Q: What does hybrid DFT (HSE06) give for potassium lithium magnesium oxide (KLiMgO2) in C2/m, No. 12?
A: The calculated direct band gap is 5.168 eV.

In experiments on unstrained ZnSe (zincblende, F-43m), the band gap is 2.7 eV (298 K).
Q: What does hybrid DFT (HSE06) give for sphalerite zinc monoselenide (uniaxial strain ∥ [110]: +1.5%)?
A: The calculated direct band gap is 2.356 eV.

Task: estimate the HISS result for Sn2ZrS3Se3 in R3, No. 146.
Answer: calculated direct band gap 1.828 eV

Q: What does DFT (LDA) give for Ga2MgSeSTe2 in P1, No. 1?
A: The calculated direct band gap is 1.392 eV.

Q: What does PBE0 give for Al4GaN2P3 in I-4m2, No. 119?
A: The calculated direct band gap is 1.259 eV.

Q: What does hybrid DFT (HSE06) give for indium gallium antimonide (InGa5Sb6) in R3, No. 146 ((0001) in-plane biaxial strain of -2%)?
A: The calculated direct band gap is 0.653 eV, the energy relative to the unstrained structure is 10.14 meV per atom and the half-trace of the in-plane stress tensor (compression negative) is -2.709 GPa.

Task: estimate the HISS result for CoSb2-type iridium dinitride (+2.4% biaxial (010) strain at constant perpendicular cell length).
Answer: calculated direct band gap 2.051 eV, energy relative to the unstrained structure 33.71 meV per atom and half-trace of the in-plane stress tensor (compression negative) 23.82 GPa

Q: What does evGW@r2SCAN give for ordered K0.5Na0.5BaBr3 in R3, No. 146 ((0001) in-plane biaxial strain of -0.75%)?
A: The calculated direct band gap is 7.667 eV.

Q: What does RS-DDH give for TiSn2S5Se in Cm, No. 8?
A: The calculated direct band gap is 1.201 eV.

Q: What does SCAN give for K2CdSiTe4 in I-42m?
A: The calculated direct band gap is 1.453 eV.

Experimentally, unstrained GeSe2 (P21/c) has a band gap of 2.5 eV (crystalline).
Task: estimate the DD-r2SCANH result for GeSe2 (germanium(IV) selenide) in C222_1, No. 20 (in the unit cell of SiSe2).
Answer: calculated direct band gap 2.424 eV

Task: estimate the hybrid DFT (HSE06) result for ordered Mg0.6Cd0.4O in I4/mmm, No. 139 (in the unit cell of Mg3Zn2O5).
Answer: calculated direct band gap 3.766 eV

Q: What does HSE06+D3(BJ) give for ordered SbSI0.75Cl0.25 in Cm, No. 8 (in the unit cell of Sb4Se4I3Cl)?
A: The calculated direct band gap is 1.746 eV.

Task: estimate the hybrid DFT (HSE06) result for chalcopyrite CuBSe2 (uniaxial strain ∥ [001]: -4.5%).
Answer: calculated direct band gap 2.126 eV, energy relative to the unstrained structure 8.549 meV per atom and longitudinal stress in uniaxial tension (+) or compression (−) -3.255 GPa

Q: What does hybrid DFT (HSE06) give for potassium tin selenide (K2SnSe3) in P-1, No. 2 ((001) in-plane biaxial strain of -0.5%)?
A: The calculated direct band gap is 2.653 eV.

Task: estimate the B1WC result for thortveitite (scandium pyrosilicate) (uniaxial strain ∥ [001]: -0.5%).
Answer: calculated direct band gap 6.314 eV

Task: estimate the TASK result for strontium telluride (SrTe3) in P4/mbm, No. 127 (remark: doubtful: the cell's symmetry or starting geometry may have kept it from a lower structure).
Answer: calculated direct band gap 1.328 eV

Task: estimate the hybrid DFT (HSE06) result for B3P2Sb in P3m1, No. 156 ((0001) in-plane biaxial strain of -0.5%).
Answer: calculated direct band gap 2.451 eV, energy relative to the unstrained structure 0.863 meV per atom and half-trace of the in-plane stress tensor (compression negative) -1.926 GPa

Task: estimate the HISS result for CuGa2AsS2 in I-4m2.
Answer: calculated direct band gap 1.630 eV

Q: What does hybrid DFT (HSE06) give for CdZn4O5 in R3m?
A: The calculated direct band gap is 1.681 eV.

Q: What does hybrid DFT (HSE06) give for CsAgBr2 in R-3m?
A: The calculated direct band gap is 3.689 eV.

As measured, Sc2S3 (Fddd) at ambient pressure has a band gap of 2.8 eV.
Task: estimate the AM05 result for Sc2S3 (discandium trisulfide) in R-3, No. 148 (under 1 GPa).
Answer: calculated direct band gap 1.612 eV

Task: estimate the hybrid DFT (HSE06) result for potassium lithium oxide (KLiO) in P4/nmm, No. 129.
Answer: calculated direct band gap 4.532 eV

In experiments on ZnGeAs2 (I-42d), the band gap is 1.15 eV (chalcopyrite, at Γ).
Q: What does GLLB-SC give for chalcopyrite zinc germanium diarsenide?
A: The calculated direct band gap is 0.416 eV.

Task: estimate the evGW0@r2SCAN result for half-Heusler PtTiGe ((110) in-plane biaxial strain of -3%).
Answer: calculated direct band gap 2.165 eV

Q: What does hybrid DFT (HSE06) give for NaRhS2 in P-3m1 (+2% uniaxial strain along [11-20])?
A: The calculated direct band gap is 2.232 eV.

Task: estimate the GW (G0W0@r2SCAN) result for HfGe4SiN8 in R3m, No. 160.
Answer: calculated direct band gap 2.645 eV

Task: estimate the hybrid DFT (HSE06) result for LiZnP in F-43m.
Answer: calculated direct band gap 2.508 eV

Task: estimate the DFT (r2SCAN) result for gallium aluminum sulfide (GaAlS3) in Cc, No. 9 (+1.5% strain along [001], no Poisson relaxation).
Answer: calculated direct band gap 2.702 eV

Task: estimate the DFT (r2SCAN) result for francium potassium lutetium iodide (Fr2KLuI6) in Fm-3m, No. 225.
Answer: calculated direct band gap 4.002 eV

In experiments on N2 (Pa-3), the optical gap is 8.5 eV (film, 6 K, VUV absorption).
Q: What does r2SCAN+D3(BJ) give for N (elemental nitrogen) in P6_3/mmc, No. 194 (under 1 GPa)?
A: The calculated direct band gap is 7.401 eV.

Task: estimate the DFT-PBEsol result for cesium cadmium thallium chloride (CsCdTlCl6) in P312, No. 149.
Answer: calculated direct band gap 2.476 eV